DFT results

With HSE06, we obtain for Tl2Ag2ThTe4 [No. 12] a calculated minimum direct band gap of 1.39 eV, a calculated SOC-corrected band gap of 1.28 eV and a calculated smallest direct gap including spin–orbit coupling (SOC) of 1.28 eV.
Calculations on ZnCN3H6I3 [P1] with HSE06 yield a calculated minimum direct band gap of 3.70 eV, a calculated SOC-corrected band gap of 3.52 eV and a calculated smallest direct gap including spin–orbit coupling (SOC) of 3.52 eV.
Calculations on C12H14Cl2O5S [No. 2] with HSE06 yield a calculated minimum direct band gap of 3.13 eV and a calculated SOC-corrected band gap of 3.12 eV.
Calculations on Sr3TeS2 [No. 71] with HSE06 yield a calculated minimum direct band gap of 3.00 eV, a calculated SOC-corrected band gap of 2.53 eV and a calculated smallest direct gap including spin–orbit coupling (SOC) of 2.87 eV.
Calculations on LiReO4 [No. 2] with r2SCAN yield a calculated minimum direct band gap of 4.64 eV and a calculated SOC-corrected band gap of 4.61 eV.
Calculations on Rb2MnSc2S6 [No. 12] with HSE06 yield a calculated minimum direct band gap of 1.35 eV.
Calculations on CsNa3Li12Ge4O16 [No. 87] with r2SCAN yield a calculated minimum direct band gap of 4.78 eV.
Calculations on K3Pu(BO3)2 [No. 12] with HSE06 yield a calculated minimum direct band gap of 2.97 eV.
Calculations on K2NaBP2 [No. 12] with HSE06 yield a calculated minimum direct band gap of 2.69 eV and a calculated SOC-corrected band gap of 2.54 eV.
Calculations on CsPbNpO6 [No. 74] with HSE06 yield a calculated minimum direct band gap of 2.29 eV, a calculated SOC-corrected band gap of 2.08 eV and a calculated smallest direct gap including spin–orbit coupling (SOC) of 2.08 eV.
Calculations on FeO3 [No. 12] with HSE06 yield a calculated minimum direct band gap of 2.83 eV.
Calculations on PtP2S6 [C2] with GW (G0W0 from r2SCAN) yield a calculated minimum direct band gap of 2.24 eV, a quasiparticle renormalization factor Z at the VBM of 0.74, a quasiparticle weight at the conduction band minimum of 0.75, a calculated SOC-corrected band gap of 1.97 eV and a calculated smallest direct gap including spin–orbit coupling (SOC) of 2.25 eV.
With r2SCAN+rVV10, we obtain for C20H28CoN4O12 [No. 2] a calculated minimum direct band gap of 1.80 eV.
Calculations on Ba2Nd2Cu2Ti2O11 [No. 123] with r2SCAN+U (remark: 4f levels left out) yield a calculated minimum direct band gap of 1.76 eV.
Calculations on C6H4KNO3 [No. 14] with HSE06 yield a calculated minimum direct band gap of 2.69 eV and a calculated SOC-corrected band gap of 2.63 eV.
Calculations on Ba2MnSe2F2 [No. 115] with HSE06 yield a calculated minimum direct band gap of 3.25 eV.
In the lab, ZrSeS (alloy, P-3m1) shows a band gap of 1.32 eV (optical absorption). Calculations on ZrSeS [No. 186] with HSE06 yield a calculated minimum direct band gap of 2.02 eV, a calculated SOC-corrected band gap of 1.27 eV and a calculated smallest direct gap including spin–orbit coupling (SOC) of 1.88 eV.
Calculations on KInCr2O8 [No. 148] with HSE06 yield a calculated minimum direct band gap of 4.11 eV and a calculated SOC-corrected band gap of 4.05 eV.
Calculations on Fr2SnAt2Cl2 [I4/mmm] with HSE06 yield a calculated minimum direct band gap of 2.05 eV, a calculated SOC-corrected band gap of 1.70 eV and a calculated smallest direct gap including spin–orbit coupling (SOC) of 1.70 eV.
Calculations on Ba2SrTaO6 [No. 14] with HSE06 yield a calculated minimum direct band gap of 0.42 eV.
With r2SCAN+rVV10, we obtain for Rb2LiPbCl5 [No. 36] a calculated minimum direct band gap of 3.95 eV and a calculated SOC-corrected band gap of 3.40 eV.
As measured, BaBiSe3 (P212121) has a band gap of 0.9 eV (orthorhombic BaBiSe3 type, powder, 300 K, diffuse reflectance). With HSE06, we obtain for BaBiSe3 [No. 19] a calculated minimum direct band gap of 1.52 eV, a calculated SOC-corrected band gap of 0.88 eV and a calculated smallest direct gap including spin–orbit coupling (SOC) of 1.19 eV.
Calculations on CaCoP2O7 [No. 2] with GW (G0W0 from r2SCAN) yield a calculated minimum direct band gap of 4.95 eV, a calculated SOC-corrected band gap of 4.95 eV, a quasiparticle renormalization factor Z at the VBM of 0.73 and a quasiparticle weight at the conduction band minimum of 0.72.
Calculations on CsMnPuF6 [No. 149] with r2SCAN+U yield a calculated minimum direct band gap of 2.17 eV and a calculated SOC-corrected band gap of 2.03 eV.